Simulation summary

We ran PBE on In2Al2PAs3 (Pmm2) and found that its volume is 25.8 Å³/atom.
When MoTa₃O₈ (Immm) (under an applied pressure of 20 GPa) is calculated with PET-OMat-S (machine-learned potential), the volume is 11.3 Å³/atom.
We ran PBE on BiKO₂ (R3̄m) and found that its volume is 17.9 Å³/atom. In experiments on BiKO2 (C2/c), the volume is 18.92 Å³/atom (diffraction).
When InSc₂Y₃N₆ (Cm) (-1.5% (010) biaxial strain) is calculated with PET-OMat-S (machine-learned potential), the volume is 13.1 Å³/atom.
We ran PET-OMat-S (machine-learned potential) on Sn₂Ag₂Li₂Sb₃As (Fmm2) (-1.6% (100) biaxial strain) and found that its volume is 26.7 Å³/atom.
We ran PBE on InGaPSb (Pmm2) (-2.4% biaxial strain in the (001) plane) and found that its volume is 27.4 Å³/atom.
When ZrSi3O8 (P-4m2) (+3% biaxial strain in the (001) plane) is calculated with PET-OMAD-S+D3(BJ) (machine-learned potential), the volume is 20.2 Å³/atom.
When MoZrCN (P3m1) (uniaxial [0001] strain of -3%) is calculated with LDA, the volume is 11.1 Å³/atom.
When LaRu4P12 (Im-3) (-0.8% biaxial strain in the (111) plane) is calculated with PET-OMAD-S (machine-learned potential), the volume is 15.1 Å³/atom.
When CdSnS₂ (P4mm) is calculated with vdW-DF-cx, the volume is 23.4 Å³/atom.
When In2AlP2As (P3m1) is calculated with PBE, the volume is 25.6 Å³/atom.
We ran GFN1-xTB (tight binding) on Ga₄N₃As (Pmm2) and found that its volume is 15.2 Å³/atom.